BaCa₂O₃ (P-3m1, trigonal) / Boltzmann equation in r2SCAN / fraction of the phonon thermal conductivity carried by interband tunneling at 300 K (r2SCAN BTE) 7.39 % / max-to-min anisotropy ratio of the phonon thermal conductivity at 300 K from r²SCAN BTE calculations 1.32 / r2SCAN BTE phonon thermal conductivity κ_ph in the direction of poorest heat conduction at 300 K 3.28 W/(m K) / average phonon linewidth-to-frequency ratio at 300 K from the Boltzmann transport equation with r2SCAN 3.47 % / mean κ_lat at T = 300 K obtained by solving the phonon Boltzmann equation with r2SCAN force constants 3.98 W/(m K) / isotropically averaged lattice contribution to the thermal conductivity for a crystallite size of 20 nm at 300 K (DFT, r2SCAN) 2.36 W/(m K)
PbNb2O6 (C2/c) / r2SCAN+rVV10 / volume 13.0 A^3/atom [expt.: PbNb2O6 (R3m): volume 13.62 Å³/atom (diffraction)]